Calculated properties

## TiTaRe2 in R-3m, no. 166
GGA-PBEsol results
formation energy: -0.43 eV per atom

## GaRe2Se5 in P-1, no. 2
r2SCAN+rVV10 results
bulk modulus: 45 GPa

## high-temperature barium metasilicate
r2SCAN0 results
electronic permittivity: 2.68
lowest optical vibration at Γ: 42 cm⁻¹
highest vibration at Γ, with the longitudinal shift: 1114 cm⁻¹

## Li4Bi3 in Pmmm, no. 47
r2SCAN, for the best-conducting or the mean polarisation results
energy of the lowest plasmon for the best-conducting or the mean polarisation: 3.86 eV

## Mn2Mo3O8 in P6_3mc, no. 186
r2SCAN+U results
largest atomic moment: 4.17 μB
magnetisation: 0.00 T
lead of parallel spins over the best other order: -12 meV per magnetic atom
measured: ordered moment 4.2 μB (for Mn, 2 K, neutron powder diffraction)

## HfSiTe in P4/nmm
r²SCAN results
phonon-limited resistivity at 300 K along the best direction in r2SCAN: 11.16 μΩ cm
ratio of the highest to the lowest resistivity by direction in r2SCAN: 18.32
phonon-limited resistivity at 77 K by Ziman's formula in r2SCAN: 1.86 μΩ cm
rise of the phonon-limited resistivity with temperature at 300 K in r2SCAN: 0.395 % per K
Drude lifetime of the electrons at 300 K in r2SCAN: 22.0 fs
plasma energy in r2SCAN: 3.70 eV

## AuVS2 in P63/mmc
r²SCAN results
formation energy: -0.83 eV per atom

## TiVPt4 in Pmmm, no. 47
phonons alone in r2SCAN, at 300 K results
mean free path of electrons at 300 K in r2SCAN: 7.1 nm

## GeRuS in Pmn21
r2SCAN+rVV10 results
volume: 15.8 Å³ per atom

## nitrosonium hexafluorophosphate ((NO)(PF6)) in R3, no. 146
HSE results
calculated band gap: 4.23 eV

## Ca2Pd6Al in Fm-3m, no. 225
r²SCAN results
phonon-limited resistivity at 300 K along the best direction in r2SCAN: 8.71 μΩ cm
ratio of the highest to the lowest resistivity by direction in r2SCAN: 1.00
phonon-limited resistivity at 77 K by Ziman's formula in r2SCAN: 1.76 μΩ cm
rise of the phonon-limited resistivity with temperature at 300 K in r2SCAN: 0.351 % per K
Drude lifetime of the electrons at 300 K in r2SCAN: 30.7 fs
plasma energy in r2SCAN: 4.28 eV

## Nb2W2AlC3(10-10) in P6_3/mmc, no. 194
r²SCAN results
surface energy: 1.79 J/m²

## Ba3(PO4)2 in R-3m, temperature: 300
HSE results
lattice thermal conductivity along c at 300 K by the Boltzmann equation in HSE06: 1.66 W/(m K)

## Os4Ga2Al2Ge3(001) in P-4c2, no. 116
r²SCAN results
surface energy: 2.19 J/m²

## KCu3AuTe2 in P4/nmm, no. 129
r²SCAN results
formation energy: -0.35 eV per atom

## SnTa2TeO10 in P1, temperature: 300
HSE results
lattice thermal conductivity along c at 300 K by the Boltzmann equation in HSE06: 14.35 W/(m K)

## Y3SnN4 in Pm-3m, no. 221
r²SCAN results
calculated band gap: 0.00 eV

## Cu5Ta3O10 in C2/m, no. 12
r2SCAN+U results
calculated band gap: 1.65 eV

## Y4C3 in I-43d
HSE results
formation energy: -0.31 eV per atom

## FeNiPt in P3112
r²SCAN results
magnetic moment: 1.39 μB per atom

## CaBiTe4 in P-3m1, no. 164, temperature: 600, bands: hse06, carriers: holes, doping: 19
strained cells' stresses (r2SCAN) results
longitudinal modulus, as AMSET was given it: 40 GPa

## Bi2FeTa3O12 in Pc
r2SCAN+U, with HSE06's ε∞ results
highest vibration at Γ, with the longitudinal shift: 896 cm⁻¹

## NbRhGe in Pnma, no. 62
r2SCAN+rVV10 results
free path beyond which half of the heat is carried at 300 K by the Boltzmann equation in r2SCAN: 77.4 nm
share of the heat-carrying phonons' scattering that is by four-phonon collisions at 300 K by the Boltzmann equation in r2SCAN: 2.2 %

## CdZnSi2P4 in I-4, no. 82
HSE results
lattice thermal conductivity in its best direction at 300 K by the Boltzmann equation in HSE06: 16.40 W/(m K)